DFT results

CsCl-type RuTi (-2.4% [110] uniaxial strain) was studied in PW91 (remark: without LO-TO splitting), where its highest optical phonon frequency at Γ equals 228 1/cm.
ZrO2 [P42/nmc] (-0.5% [110] uniaxial strain) was studied in rigid-ion Morse (force field) (remark: doubtful; without LO-TO splitting), where its highest optical phonon frequency at Γ equals 915 1/cm. When unstrained ZrO2 (tetragonal, P42/nmc) is measured, the highest zone-centre phonon is 648 cm⁻¹ (powder, Raman spectroscopy).
AlGaN2 [P3m1] ((0001) biaxial strain, ε = +0.5%) was studied in PBEsol (remark: without LO-TO splitting), where its highest optical phonon frequency at Γ equals 696 1/cm.
rocksalt YP was studied in PBE (remark: without LO-TO splitting), where its highest optical phonon frequency at Γ equals 239 1/cm.
ZrTi3S8 [Cmmm] was studied in PBE (remark: without LO-TO splitting), where its highest optical phonon frequency at Γ equals 385 1/cm.
SnCuPF [P4/mmm] was studied in PBE (remark: without LO-TO splitting), where its highest optical phonon frequency at Γ equals 365 1/cm.
Within PBEsol, perite (BiPbO2Cl) ((100) biaxial strain, ε = -1%) (remark: without LO-TO splitting) is found to have a highest optical phonon frequency at Γ of 533 1/cm.
ZrHf2Y [Pmm2] (+3.6% uniaxial deformation along [001], cell otherwise fixed) was studied in PET-MAD-S 1.6 (machine-learned potential) (remark: without LO-TO splitting), where its highest optical phonon frequency at Γ equals 165 1/cm.
TaPt7Si8 [Pm] was studied in MACE-MPA-0 (machine-learned potential) (remark: without LO-TO splitting), where its highest optical phonon frequency at Γ equals 376 1/cm.
A freestanding sheet of C (+0.8% in-plane biaxial strain) was studied in PBEsol (remark: without LO-TO splitting), where its highest optical phonon frequency at Γ equals 1536 1/cm.
GaInPAs [R3m] (+0.75% [0001] uniaxial strain) was studied in r²SCAN (remark: without LO-TO splitting), where its highest optical phonon frequency at Γ equals 320 1/cm.
Within rigid-ion Morse (force field), argutite (GeO2) (+1% [001] uniaxial strain) (remark: without LO-TO splitting) is found to have a highest optical phonon frequency at Γ of 972 1/cm. Experiment gives unstrained GeO2 (rutile-type, P42/mnm) a highest zone-centre phonon of 873 cm⁻¹ (300 K, micro-Raman spectroscopy).